Computed values

r2SCAN gives AlInN2 in Pna21 a ρ of 5.538 g/cc, an average nearest-neighbor distance of 1.954 angstrom, a unit cell dimension a of 5.715 angstrom, a b-axis length of 6.647 angstrom, a lattice parameter c of 5.361 angstrom and a minimum pair distance r_min around In sites of 2.152 angstrom.
PBE predicts that Co4CrTi in F-43m (-2.25% biaxial strain parallel to (001)) has a ρ of 7.843 g/cc, an average nearest-neighbor distance of 2.419 angstrom, a minimum first-shell distance around Cr of 2.696 angstrom, a d_max from Cr to its first coordination shell of 2.848 angstrom and a perpendicular strain ε⊥ along the (001) normal of 1.941 %.
PBE+D3(BJ) predicts that hafnium silicon selenide in P4/nmm has a ρ of 8.938 g/cc, an average nearest-neighbor distance of 2.664 angstrom, a unit cell dimension a of 3.576 angstrom, a lattice parameter c of 8.297 angstrom and an average of the 4 shortest interatomic distances from the Se site of 2.731 angstrom. In the lab, it shows a density of 8.65 g/cm³ (tetragonal, X-ray density) and a = 3.63, c = 8.32 Å.
rev-vdW-DF2 predicts that In2Pb2Se5 in P-3m1 has a ρ of 7.042 g/cc, an average nearest-neighbor distance of 2.883 angstrom, a unit cell dimension a of 4.132 angstrom, a lattice parameter c of 16.57 angstrom and an average of the 6 shortest interatomic distances from the In site of 2.849 angstrom.
PBEsol predicts that anatase hafnia has a ρ of 8.476 g/cc and a lattice parameter c of 10.49 angstrom. In the lab, HfO2 (phase not stated) shows a density of 10.108 g/cm³ (X-ray diffraction).
PBEsol predicts that CoCu2Sn in Pmmn has a ρ of 9.636 g/cc, an average nearest-neighbor distance of 2.556 angstrom, a unit cell dimension a of 4.231 angstrom, a b-axis length of 5.183 angstrom, a lattice parameter c of 4.789 angstrom and an average of the 12 shortest interatomic distances from the Co site of 2.653 angstrom.
PBEsol gives Al6N5P in Cm a ρ of 3.094 g/cc, an average nearest-neighbor distance of 1.925 angstrom, a unit cell dimension a of 16.94 angstrom, a b-axis length of 3.222 angstrom, a lattice parameter c of 5.172 angstrom and a conventional-cell β of 90.45 °.
PBEsol predicts that PdPt3Ni2Si3 in Amm2 has a ρ of 12.33 g/cc, an average nearest-neighbor distance of 2.380 angstrom, a unit cell dimension a of 3.369 angstrom, a b-axis length of 11.08 angstrom, a lattice parameter c of 6.443 angstrom and an average of the 11 shortest interatomic distances from the Ni site of 2.673 angstrom.
PBEsol gives CrHf3N4 in C2/m a ρ of 12.45 g/cc, an average nearest-neighbor distance of 2.159 angstrom, a unit cell dimension a of 10.20 angstrom, a b-axis length of 3.152 angstrom, a lattice parameter c of 5.426 angstrom and a conventional-cell β of 100.1 °.
PBEsol gives BaAlS2F in P4/mmm a ρ of 4.389 g/cc, an average nearest-neighbor distance of 2.395 angstrom, a unit cell dimension a of 4.841 angstrom, a lattice parameter c of 3.993 angstrom and an average of the 22 shortest interatomic distances from the Ba site of 3.568 angstrom.
PBEsol gives GaMgLi2 in P63/mmc a ρ of 2.394 g/cc, an average nearest-neighbor distance of 2.668 angstrom, a unit cell dimension a of 4.629 angstrom, a lattice parameter c of 8.069 angstrom and an average of the 11 shortest interatomic distances from the Ga site of 2.851 angstrom.
PBE gives Li2TaNbO6 in R3 (R3 order with 75% unlike pairs) a ρ of 5.118 g/cc and an average nearest-neighbor distance of 1.938 angstrom.
PBEsol predicts that PbRbI2Br in P4/mmm has a ρ of 4.535 g/cc, an average nearest-neighbor distance of 3.278 angstrom, a unit cell dimension a of 6.267 angstrom, a lattice parameter c of 5.840 angstrom and a minimum pair distance r_min around Pb sites of 2.920 angstrom.
PBEsol predicts that TaNb2P3 in Cmmm has a ρ of 8.014 g/cc, an average nearest-neighbor distance of 2.434 angstrom, a unit cell dimension a of 4.786 angstrom, a b-axis length of 16.63 angstrom and a lattice parameter c of 4.786 angstrom.
r2SCAN gives Al5PAs4 in Cm a ρ of 3.457 g/cc, an average nearest-neighbor distance of 2.424 angstrom, a unit cell dimension a of 13.21 angstrom, a b-axis length of 3.986 angstrom, a lattice parameter c of 9.758 angstrom and a conventional-cell β of 119.5 °.
PBEsol predicts that YSc5N6 in P4/mmm has a ρ of 4.679 g/cc, an average nearest-neighbor distance of 2.215 angstrom, a unit cell dimension a of 3.221 angstrom, a lattice parameter c of 13.60 angstrom and an average of the 6 shortest interatomic distances from the Y site of 2.314 angstrom.
PBE+D3(BJ) gives AlB7As8 in P-6m2 a ρ of 3.974 g/cc, an average nearest-neighbor distance of 1.984 angstrom, a unit cell dimension a of 6.944 angstrom, a lattice parameter c of 7.026 angstrom and an average distance from the As site to its first coordination shell of 1.980 angstrom.
r2SCAN predicts that cubic barium bismuthate in Fm-3m has a ρ of 7.814 g/cc, an average nearest-neighbor distance of 2.330 angstrom, a unit cell dimension a of 8.752 angstrom and a minimum pair distance r_min around Bi sites of 2.122 angstrom. In experiments on it, a = 8.776 Å (diffraction). In experiments on BaBiO3 (orthorhombic), the density is 7.88 g/cm³.
PBEsol gives MgSiCSe in R3m a ρ of 3.235 g/cc, an average nearest-neighbor distance of 2.015 angstrom, a unit cell dimension a of 3.657 angstrom and a lattice parameter c of 19.07 angstrom.
PBEsol gives SnGeTe2 in C2/m (R-3m ordered phase) a ρ of 6.537 g/cc and an average nearest-neighbor distance of 3.013 angstrom.
PBE gives Cr4MgO8 in F-43m a ρ of 4.129 g/cc, an average nearest-neighbor distance of 1.949 angstrom, a unit cell dimension a of 8.338 angstrom and an average of the 6 shortest interatomic distances from the Cr site of 1.968 angstrom.
PBE gives SnGe3O8 in Immm a ρ of 6.132 g/cc, an average nearest-neighbor distance of 1.923 angstrom, a unit cell dimension a of 5.993 angstrom, a b-axis length of 6.429 angstrom, a lattice parameter c of 6.531 angstrom and an average of the 6 shortest interatomic distances from the Sn site of 2.049 angstrom.
PBEsol gives MgKBO3 in P63/mmc a ρ of 3.081 g/cc, an average nearest-neighbor distance of 1.722 angstrom, a unit cell dimension a of 5.222 angstrom, a lattice parameter c of 5.579 angstrom and an average of the 8 shortest interatomic distances from the K site of 2.657 angstrom. As measured, MgKBO3 (P213) has a density of 2.543 g/cm³ (powder, X-ray density, X-ray diffraction).
PBE gives Al4Sc3YN8 in R-3m a ρ of 4.424 g/cc, an average nearest-neighbor distance of 2.137 angstrom, a unit cell dimension a of 6.202 angstrom, a lattice parameter c of 15.00 angstrom and an average of the 6 shortest interatomic distances from the Y site of 2.292 angstrom.